DFT results

| crystal | space group | theory | formation energy per atom [eV per atom] | lab value |
|---|---|---|---|---|
| monoclinic ZrNbTe4 | No. 12 | rev-vdW-DF2 | -0.64 | - |
| beta-strontium disilicide | No. 141 | DFT-r2SCAN | -0.41 | formation enthalpy = -120.9 kJ/mol, or -0.4177 eV/atom (298 K, Knudsen effusion mass spectrometry and weight loss) |